First-principles data

| Crystal | Symmetry | System | measured | Method | Remark | Result |
|---|---|---|---|---|---|---|
| cubic LaAu | No. 221 | - | - | LDA | - | volume 24.9 Å³ per atom |
| β′-ZnAg | Pm-3m | - | C11 101.9 GPa (ultrasonic pulse-echo data of Matsuo 1980), C44 54.8 GPa (ultrasonic pulse-echo data of Matsuo 1980) | PET-MAD-S 1.6 (machine-learned potential) | - | shear modulus (Hill average) 20.22 GPa; Young's modulus (Hill average) 56.40 GPa; elastic constant C11 90.78 GPa; elastic constant C12 88.05 GPa; elastic constant C44 61.00 GPa; Poisson's ratio (Hill average) 0.394 |
| WC-type VN | No. 187 | - | VN (B1 rock-salt, Fm-3m): density 6.04 g/cm³ (directly measured, not X-ray) | PBEsol | - | lattice constant a 2.713 Å; lattice constant c 2.623 Å; density 6.452 g/cm³; mean distance to the nearest neighbour 2.043 Å; shortest distance from V to its first shell of neighbours 2.043 Å; longest distance from V to its first shell of neighbours 2.043 Å |
| ordered PbS₀.₅Se₀.₅ | - | isolated sheet | - | LDA | doubtful | electron affinity 3.23 eV |
| orthorhombic ordered Ca₀.₅Sr₀.₅NbO₃ | No. 25 | - | - | r2SCAN | doubtful: it includes the strain energy of another functional's geometry | energy of formation -3.03 eV per atom |
| orthorhombic Sr₃LaTaAl₃O₁₂ | No. 38 | - | - | MACE-MPA-0 (machine-learned potential) | - | energy of formation -3.16 eV per atom |
| PtPbCSn | P3m1 | - | - | PBE | - | density of states within about 0.2 eV of the Fermi level 0.458 states/eV per atom |
| trigonal Mg₂ZnO₃ | No. 164 | +1.6% uniaxial strain along [1-100] | - | r2SCAN | - | mean electron mass 0.33 electron masses |